Ta2IrGa3 in P63/mmc, neutral Ir-site vacancy, 36 atoms/cell by HISS (remark: doubtful: the average over energy may be far from the value at the Fermi level itself, and can even change the other way) => DOS near EF (about ±0.4 eV) 0.386 states/eV per atom
FePtPd2Ni4 in Pmmm by LDA => DOS near EF (about ±0.4 eV) 1.257 states/eV per atom, degree of spin polarisation around EF -39.64 %, highest spin moment of any atom 2.973 μB
Rh3Ni2CuAl6 in C2/m by r2SCAN => DOS near EF (about ±0.4 eV) 0.430 states/eV per atom
SnGe2Si5 in P3m1 by SCAN => DOS near EF (about ±0.4 eV) 0.104 states/eV per atom
WIr2Al8 in Immm by HSE06 => DOS near EF (about ±0.4 eV) 0.201 states/eV per atom
Hf2TaSSe5 in P3m1, neutral S-on-Se antisite defect (site 5 of 5), 36 atoms/cell by optB88-vdW => DOS near EF (about ±0.4 eV) 0.264 states/eV per atom
Ba2IrGaN in P4/mmm by r2SCAN+D3(BJ) => DOS near EF (about ±0.4 eV) 0.571 states/eV per atom
La2Zn2In3 in P21/m, neutral In-site vacancy (6-fold site), 28 atoms/cell by r2SCAN+SOC => DOS near EF (about ±0.4 eV) 0.467 states/eV per atom
TiNbGe in P4/nmm, Sc substituting for Ti, 1 in every 8 substituted by r2SCAN => DOS near EF (about ±0.4 eV) 0.661 states/eV per atom
Ru2In3Pb in Fmmm by HSE06 => DOS near EF (about ±0.4 eV) 0.403 states/eV per atom, maximum zone-centre phonon frequency ω_max of the modelled cell 237.1 cm-1
La5Cu4P4O4Cl2 in I4/mmm by HISS => DOS near EF (about ±0.4 eV) 0.138 states/eV per atom
Ca10InHg5 in Cm, intermediate pair configuration by r2SCAN => DOS near EF (about ±0.4 eV) 0.835 states/eV per atom, pair binding energy (negative = bound) -0.010 eV
PuB2C in R-3m, neutral B-site vacancy, 24 atoms/cell by PBEsol => DOS near EF (about ±0.4 eV) 1.351 states/eV per atom, degree of spin polarisation around EF 79.70 %, M_tot per cell 28.34 μB, highest spin moment of any atom 4.236 μB
Hf5Si3 in P63/mcm, Fe substituting for Si, with 5.56% iron by LDA => DOS near EF (about ±0.4 eV) 0.594 states/eV per atom, M_tot per cell 0.069 μB, highest spin moment of any atom 0.058 μB
YPdTl in P31m, neutral Pd-on-Tl antisite defect, 27 atoms/cell by HSE06 => DOS near EF (about ±0.4 eV) 0.507 states/eV per atom
LaScIn in P4/nmm, Zn substituting for In, 1 in every 8 substituted by SOGGA => DOS near EF (about ±0.4 eV) 1.209 states/eV per atom
Mg4AuCu2Al in C2/m by r2SCAN => DOS near EF (about ±0.4 eV) 0.274 states/eV per atom
Ca5Zn2Al in Fmmm, neutral Al-on-Zn antisite defect, 32 atoms/cell by r2SCAN+D3(BJ) => DOS near EF (about ±0.4 eV) 0.772 states/eV per atom
Au3Ag2In4 in P3m1 by PBEsol => DOS near EF (about ±0.4 eV) 0.352 states/eV per atom
Rh7Ga in Fm-3m, neutral Ga-site vacancy, 32 atoms/cell by r2SCAN+SOC => DOS near EF (about ±0.4 eV) 1.066 states/eV per atom
V2CrCo in P4/mmm by r2SCAN+rVV10 (remark: doubtful) => DOS near EF (about ±0.4 eV) 0.762 states/eV per atom, degree of spin polarisation around EF 60.82 %, highest spin moment of any atom 1.259 μB
In6N3PAs2 in P31m by PBEsol => DOS near EF (about ±0.4 eV) 0.160 states/eV per atom
Hf4AuGeN2 in P-6m2, neutral Au-site vacancy, 32 atoms/cell by HSE06 => DOS near EF (about ±0.4 eV) 0.339 states/eV per atom
ordered Ba0.75Ca0.25RuO3 in Amm2 by MS-PBEl => DOS near EF (about ±0.4 eV) 0.337 states/eV per atom, degree of spin polarisation around EF -48.14 %, highest spin moment of any atom 1.349 μB
Y5Ge3O in P63/mcm, S substituting for O, 1 in every 4 substituted by HSE06 => DOS near EF (about ±0.4 eV) 0.349 states/eV per atom
L10 CoPt by N12 => DOS near EF (about ±0.4 eV) 1.242 states/eV per atom, degree of spin polarisation around EF -58.24 %, highest spin moment of any atom 1.765 μB [observed: ordered moment = 1.7 μB (for Co, on a powder)]
CdI2-type TiTe2, Bi substituting for Ti, 1 in every 9 substituted by r2SCAN+D3(BJ)-ATM => DOS near EF (about ±0.4 eV) 0.418 states/eV per atom
KGa in Pnma, neutral H interstitial, 32-atom cell by PBEsol => DOS near EF (about ±0.4 eV) 0.348 states/eV per atom
Sc5Pd4Si6 in Immm, Ag substituting for Pd, with 25% silver by PBEsol (remark: doubtful: the average over energy may be far from the value at the Fermi level itself, and can even change the other way) => DOS near EF (about ±0.4 eV) 0.357 states/eV per atom
PdPtSn in P-62m, Ni substituting for Pt, 1 in every 9 substituted by HSE06 => DOS near EF (about ±0.4 eV) 0.222 states/eV per atom
HfTa2Ge2 in P4/mbm by PBEsol => DOS near EF (about ±0.4 eV) 0.342 states/eV per atom, Voigt–Reuss–Hill shear modulus 108.1 GPa, aggregate Young's modulus Y (VRH) 271.6 GPa, C11 333.1 GPa, C12 96.03 GPa, C13 130.6 GPa
CeRu2P2 in I4/mmm, Se substituting for P, 1 in 10 by r2SCAN+D3(BJ)-ATM => DOS near EF (about ±0.4 eV) 1.129 states/eV per atom